Computed values

SG4 predicts that NbRuGe [P$\bar{6}$m2, no. 187] has a formation energy per atom of -0.47 eV per atom.
PET-OMat-S (machine-learned potential) predicts that WTi$_2$C$_2$Si [P6$_3$/mmc, no. 194] has an atomic volume of 12.1 Å³ per atom.
rev-vdW-DF2 gives Zr$_2$TiS$_3$H$_3$Cl$_3$ [Cm, no. 8] an atomic volume of 16.2 Å³ per atom.
MS1 gives MgCdSTe [R3m, no. 160] (+2% biaxial strain in the (0001) plane) an atomic volume of 29.6 Å³ per atom.
r²SCAN+rVV10 gives HgPbF6 [R-3] an atomic volume of 15.3 Å³ per atom.
HSE06 predicts that BeTe [F-43m] (-1.2% biaxial strain in the (110) plane) has a calculated bandgap of 2.54 eV. Experimentally, unstrained BeTe (zincblende, F-43m) has a band gap of 2.7 eV.
PBEsol gives Sc$_2$InAl$_2$N$_5$ [R$\bar{3}$m, no. 166] (at 8 GPa) (remark: without LO-TO splitting) a highest optical phonon frequency at Γ of 737 cm^-1.
HSE06 predicts that CaY$_2$GeO$_6$ [R$\bar{3}$, no. 148] has a formation energy per atom of -2.94 eV per atom.
HISS predicts that MgBiO$_3$ [R$\bar{3}$, no. 148] has a lowest zone-center optical phonon frequency (negative if imaginary) of 101.7 cm^-1.
MACE-MPA-0 (machine-learned potential) gives ScAgO [P4/nmm] a bulk modulus B$_0$ of 53 GPa.
PBEsol predicts that Pt$_9$MgAl$_2$ [P$\bar{3}$m1, no. 164] (on the lattice of Pt9Al2Ga) has a lowest zone-center optical phonon frequency (negative if imaginary) of 44.44 cm^-1.
HISS gives WRh [Pmma, no. 51] a calculated bandgap of 0.00 eV. In the lab, WRh (phase not stated) shows a band gap of 0 eV (a metal, no gap).
PBEsol predicts that ordered Zn$_{0.5}$Cd$_{0.5}$N$_6$ [P1, no. 1] has a formation energy per atom of 0.37 eV per atom.
MS-B86bl gives orthorhombic zirconium(IV) nitride (remark: doubtful: it includes the strain energy of another functional's geometry) a formation energy per atom of -1.48 eV per atom.
r2SCAN gives In$_3$Te$_2$S$_2$ [C2/m, no. 12] a calculated bandgap of 0.00 eV.
PBEsol gives YTlSe2 [P63/mmc] (-1% biaxial strain in the (0001) plane) a total (electronic + ionic) dielectric constant of 21.9.
PBEsol predicts that Hf$_2$Ti$_2$Al$_3$ [P6/mmm, no. 191] has a C$_{33}$ of 221.2 GPa, a C$_{44}$ of 67.59 GPa, a Poisson's ratio from the Hill-averaged bulk and shear moduli of 0.204, a polycrystalline longitudinal elastic wave velocity v$_l$ of 5.698 km/s, a v$_t$ (polycrystal) of 3.474 km/s and a Debye characteristic temperature from elastic data of 439.6 K.
r2SCAN predicts that Eu$_3$Bi$_2$ [P$\bar{3}$m1, no. 164] has a calculated bandgap of 0.00 eV.
PBEsol gives Ba2Bi2O5 [P4/mmm] an atomic volume of 17.8 Å³ per atom.
HSE06 gives TaZrCrRu [P4mm, no. 99] a formation energy per atom of -0.22 eV per atom.
HSE06 predicts that Ba$_2$AuBi [Fm$\bar{3}$m, no. 225] (on the lattice of Ba2AuSb) has a calculated bandgap of 0.76 eV.
HSE06 predicts that SrCu$_2$SiS$_4$ [I$\bar{4}$2m, no. 121] (+3.6% biaxial strain in the (001) plane, other dimensions held) (remark: without LO-TO splitting) has a highest optical phonon frequency at Γ of 499 cm^-1.
PBEsol predicts that SrNi$_2$Si$_2$N [I4/mmm, no. 139] (+3% uniaxial strain along [100]) has an atomic volume of 14.4 Å³ per atom.
r2SCAN gives Mg2Pt4Ag2B [I4/mmm] a ρ$_{calc}$ of 12.77 g/cm3, a mean NN distance of 2.272 Å, a unit-cell parameter a of 5.718 Å, a cell parameter along the c axis of 8.397 Å and a d$_{avg}$ (Ag site to first-shell neighbours) of 2.233 Å.